Simulation summary

PBEsol gives the magnesium cadmium mercury selenide MgCd2HgSe4 (Cm) a minimum optical phonon frequency ω_min at the Γ point (imaginary modes negative) of 25.04 cm^-1. EAM (force field) gives the (110) surface plane of B19 TiAu martensite (4.9 Å film) a surface energy γ of 1.02 J/m². PW91 predicts that Cl substituting for Se (site 2 of 2) in Zn3S2Se (Cm) (1 in 6) (remark: doubtful: it includes the strain energy of another functional's geometry) has an energy of substitution of 1.19 eV. HSE06@PBE gives the (11-20) surface plane of Ga2AlP2As (P3m1) (5.9 Å film) an electron affinity (EA) of 4.82 eV. r2SCAN+rVV10 gives a neutral Te-on-W antisite in WMoS2Te2 (P-6m2) (24-atom cell, from the pure elements) (remark: doubtful: it includes the strain energy of another functional's geometry) a defect formation enthalpy ΔHf of 4.44 eV. vdW-DF gives F substituting for O (4-fold site) in Ca4Al6O13 (I-43m) (1 in 26) (remark: doubtful) a total magnetic moment per cell of 0.407 μB and a highest spin moment of any atom of 0.074 μB. SCAN predicts that a neutral Bi-on-Sb antisite defect in a sheet of BiSbTe3 (20-atom cell) has an electron affinity (EA) of 4.46 eV. PBEsol predicts that CuRu intermetallic (P4/mmm) has a ρ of 10.86 g/cm3, a ⟨dNN⟩ of 2.530 angstrom, a mean bond length at the Cu site for 12-fold coordination of 2.615 angstrom and a mean bond length at the Ru site for 12-fold coordination of 2.615 angstrom. LDA (VWN) gives β-indium monoselenide (P63/mmc) a calculated E_gap of 0.18 eV. Measurements on it find a band gap of 1.27 eV (300 K, optical absorption). PBEsol gives a 2D slab of ZrSeTe (P3m1) (1 layer) a near-Fermi-level density of states (DOS, window half-width ≈ 0.2 eV) of 0.269 states/eV per atom. PBE predicts that InAlPSb (R3m) has a calculated energy separation between the highest filled and lowest empty states of 0.157 eV. PBE predicts that the lead tin sulfide Pb3Sn2S5 (C2/m) (remark: doubtful: the gap is so narrow that the bands may be crossed or inverted) has a calculated lowest direct bandgap of 0.061 eV.